DFT results

Formula	Space group	System	Method	Remark	Result	measured
GeN2OTi	I4mm, tetragonal	on the lattice of HfTiN2O	AM05	-	density of states within about 0.2 eV of the Fermi energy 0.041 states/eV per atom	-
Be2Mg2OTe3	P-4m2	-	PBEsol	doubtful	average electronic part of the relative permittivity 7.339; polarization-averaged long-wavelength refractive index 2.709	-
C2NbTaW2	Pm, monoclinic	-	PBEsol+DMFT	-	largest paramagnetic-state d-shell local moment at long times 0.000 μ_B; largest equal-time local magnetic moment of any d shell 1.681 μ_B; quasiparticle mass renormalization 1.018	-
LaO6RuSr2	R-3, rhombohedral	-	rSCAN	not the ground state	largest local magnetic moment (spin contribution) 2.131 μ_B	-
As2Nb	C2/m, monoclinic	-	PBEsol	-	volume 17.7 Å³/atom	volume = 18.01 Å³/atom (295 K, diffraction)
FeNi2Te4	C2/m, monoclinic	+3% biaxial strain in the (001) plane, other dimensions held	PBEsol	-	net spin moment 0.19 μB/atom	-
Cl4MoO4W	Pm, monoclinic	-	SCAN+rVV10	-	ΔEf -1.71 eV/atom	-
AuCoNSr2	P4/mmm, tetragonal	-	r2SCAN+SOC	-	density of states within about 0.2 eV of the Fermi energy 0.428 states/eV per atom	-
alpha-Ti	P6_3/mmc, hexagonal	-2.4% biaxial strain in the (10-10) plane	HSE06	without LO-TO splitting	maximum zone-center phonon frequency (no LO-TO splitting) 188 cm^-1	-
Br6Li2RbSb	R-3, rhombohedral	-0.8% biaxial strain in the (0001) plane	PET-MAD-S 1.6 (machine-learned potential)	-	lowest optical-branch frequency at the BZ center (negative for an imaginary mode) 38.28 cm^-1	-
AlMo2O8Rb	P-3m1, trigonal	-	r2SCAN	-	static k value 6.2	-
Ge3PbS2Se4Sn2	Amm2, orthorhombic	-	PBEsol	-	volume 23.9 Å³/atom	-
F6O2Rh	P-1, triclinic	at 2 GPa	HISS	-	largest local magnetic moment (spin contribution) 1.294 μ_B	-
CdCo3N	Pm-3m, cubic	-	M06-SX	-	calculated bandgap 0.00 eV	-
CInTiW	P6_3mc, hexagonal	-	PET-OMat-S (machine-learned potential)	-	Hill-averaged shear modulus GH 92.93 GPa; E_VRH 232.0 GPa; C11 262.0 GPa; C12 78.05 GPa; C13 108.5 GPa; C33 271.4 GPa	-
ScCdPt2In2	P-4m2	-	r2SCAN+SOC	-	volume 21.8 Å³/atom	-
AlBN2	R3m, rhombohedral	-	N12-SX	-	calculated min. direct gap 5.178 eV	-
GaLiMgO3	Imm2, orthorhombic	on the lattice of LiMgInO3	rSCAN	-	calculated bandgap 3.11 eV	-
Cs3CuF6	P-1, triclinic	at 2 GPa	SevenNet-l3i5 (machine-learned potential)	doubtful	lowest optical-branch frequency at the BZ center (negative for an imaginary mode) 51.15 cm^-1	-
CoMn2Ni9	P-3m1, trigonal	-	PBEsol	-	bulk modulus B0 211 GPa	-
Ge2O8SiSn	P-4, tetragonal	-	PET-MAD-S 1.6 (machine-learned potential)	-	volume 16.8 Å³/atom	-
Ru2NiAl3	P4/mmm	-	HSE12	-	calculated bandgap 0.00 eV	-
IrO4Pt	Cmmm, orthorhombic	-	HSE06	doubtful: the cells may be in different spin or electronic states, so their differences needn't come from the stated change	calculated bandgap 0.00 eV	-
Rb2TlRhF6	Fm-3m	-	optB88-vdW	without LO-TO splitting	maximum zone-center phonon frequency (no LO-TO splitting) 500 cm^-1	-
SrNi2B2N	I4/mmm	-	PBEsol	-	bulk modulus B0 163 GPa	-
Si	C2/m	-	r2SCAN	-	lattice parameter along the a axis 13.83 Å; cell parameter along the b axis 3.848 Å; c lattice constant 6.331 Å; mass density 2.231 g/cm³; average distance from each atom to its closest neighbor 2.338 Å; conventional-cell β 96.78 °	Si (diamond, Fd-3m): density = 2.329 g/cm³ (300 K)
CsKNaSb	P-3m1, trigonal	-	PET-OMat-S (machine-learned potential)	-	volume 43.5 Å³/atom	-
BaSiTeO6	P-6c2	-	PBEsol	-	me* 0.55 m0	-
Mg5S2Te3	I-4m2	-	HSE06	-	calculated bandgap 3.13 eV	-
AgCaGe2Pt	I-4m2, tetragonal	-	PBEsol	without LO-TO splitting	maximum zone-center phonon frequency (no LO-TO splitting) 246 cm^-1	-
Au2RhSc	P4/mmm, tetragonal	-	LDA	-	volume 15.9 Å³/atom	-
Co3NiRh2	C2/m, monoclinic	-	r2SCAN+rVV10	doubtful: it includes the strain energy of another functional's geometry	ΔEf 0.02 eV/atom	-